DFT results

formula & space group & method & remark & V/N [A^3/atom] & experimental value \\
\hline
Ag-Al compound Ag7Al & I4/mmm & EAM (force field) & - & 17.0 & - \\
KCsAs2F8 & C2 & SevenNet-l3i5 (machine-learned potential) & - & 20.4 & - \\
Hf8Ni6CuAu & Cm & PBEsol & - & 16.3 & - \\
iron cobalt silicide (Fe2Co5Si) & Pbam & PBEsol & - & 10.5 & - \\
zirconium niobium chromium carbide (ZrNb2CrC4) & R3m & PET-OMat-S (machine-learned potential) & - & 11.1 & - \\
SbSe & C2/m & rev-vdW-DF2 & - & 29.2 & - \\
Pt4Ta4SiGe3 & Cm & PBEsol & - & 15.7 & - \\
Cd3HgSeS3 & Amm2 & PBEsol & - & 25.8 & - \\
rock salt tin selenide & - & PBEsol & - & 26.2 & volume 27.27 Å³/atom (diffraction) \\
Mn6GeGa & Amm2 & PBEsol & - & 11.6 & - \\
ZrAuGa & F-43m & N12 & - & 20.1 & - \\
Zn2SiGeP4 & Pm & PBEsol & - & 19.4 & - \\
Ga2Al4AsP5 & P1 & MS2 & - & 21.0 & - \\
praseodymium manganese germanide (PrMnGe) & P4/nmm & r2SCAN & doubtful & 22.7 & - \\
Ti-Rh compound Ti2Rh & I4/mmm & r2SCAN+D3(BJ)-ATM & - & 15.1 & - \\
Sr6NiPt & P312 & vdW-DF3-opt1 & - & 39.3 & - \\